DFT results

According to GGA-PBEsol, a (001)-oriented surface of monoclinic ZrO2 (t_film = 7.8 Å) has a calculated bandgap of 3.85 eV. Experimentally, bulk ZrO2 (P21/c) has a band gap of 5.5 eV.

At the EAM (force field) level, a (100)-oriented surface of Ag-Cu-Al compound AgCuAl in C2/m (t_film = 6.6 Å) shows a surface formation energy of 1.38 J m⁻².

At the r²SCAN level, the (010) surface of ZrTiO4 in P21/m (7.7 Å film) shows a mean NN distance of 1.862 Å, a geometric slab thickness excluding atomic radii of 6.241 Å and a minimum nearest-neighbour distance of 1.800 Å.

According to GGA-PBE, a (001)-oriented surface of Nb2HfCN2 in Immm (t_film = 14.1 Å) has a work function Φ of 3.28 eV.

According to GGA-PBEsol, SiO2 in P6422 has a cell volume per atom of 14.0 Å^3/atom. In the lab, it shows a volume of 13.23 Å³/atom (diffraction).

At the GGA-PBE level, a (110)-oriented surface of BC2N in P222_1 (t_film = 10.2 Å) (remark: doubtful: it includes the strain energy of another functional's geometry) shows a surface formation energy of 3.04 J m⁻².

At the GGA-PBE level, Sn2Si4CGe5 in P1 shows a N(E) within ~0.4 eV of EF of 0.133 states/eV per atom.

At the SevenNet-0+D3(BJ) (machine-learned potential) level, the strontium calcium oxide Sr3Ca2O5 in C2/m shows a Voigt–Reuss–Hill shear modulus of 58.01 GPa, a Young's modulus E in the Hill approximation of 143.0 GPa, a Poisson's ratio (Voigt–Reuss–Hill average) of 0.233, a polycrystalline longitudinal sound velocity of 6.116 km/s, a transverse wave speed cT in a polycrystalline solid of 3.610 km/s and a θD from elastic constants of 474.8 K.

At the PET-OMat-S (machine-learned potential) level, PtPd3Ge2Si2 in Pm shows a bulk modulus B0 of 139 GPa.

According to LDA, Si4Ge3C in P-43m has a cell parameter a of 5.195 Å.

According to EAM (force field), the (311) surface of Mg in Fm-3m (5.4 Å film) has a surface formation energy of 0.45 J m⁻². In experiments on Mg (P63/mmc), the mean surface energy is 0.79 J/m².

At the PET-OMAD-S (machine-learned potential) level, the (11-20) surface of LiSbTe2 in R-3m (8.5 Å film) shows a surface formation energy of 0.30 J m⁻².

According to GGA-PBEsol, a (110)-oriented surface of Fe-Pt-Pd compound Fe3PtPd2 in P4/mmm (t_film = 7.7 Å) has a N(E) within ~0.2 eV of EF of 1.010 states/eV per atom, a spin polarization near the Fermi level of -65.42 % and a max. atomic spin moment ms of 3.278 μ_B.

According to GGA-PBE, a (001) film of strontium telluride SrTe (~13 Å thick) has an ionization energy of 4.57 eV.

According to GGA-PBEsol, tin incorporated on the zirconium sublattice (site 1 of 2) in Ti2Zr2NbHfN6 in Pm (substituted fraction x = 1/4) has a cell parameter a of 4.428 Å, a cell length b of 4.432 Å, a length of lattice vector c of 6.985 Å, an average of the 6 shortest interatomic distances from the doping site of 2.182 Å and a volume change per atom of 0.743 %.

According to WC, Sb substituting for Hf in 1T-HfS2 in P-3m1 (1 in 9) has a calculated largest gap near EF of 0.825 eV and a calculated energy gap between occupied and unoccupied states of 0.000 eV. Experiment gives undoped HfS2 (P-3m1) a band gap of 2.0 eV (indirect).